Compound & Symmetry & Case & Theory & Remark & Result & experiment \\
\hline
15R-zinc sulphide & - & uniaxial [11$\bar{2}$0] strain of -3.6% & PET-OMat-S (machine-learned potential) & - & atomic volume 20 Å³ per atom & unstrained ZnS (15-layer polytype, R3m): volume = 19.85 Å³/atom (diffraction) \\
GePbC2 & P-6m2 & - & rev-vdW-DF2 & doubtful & unit cell dimension c 6.728 Å & - \\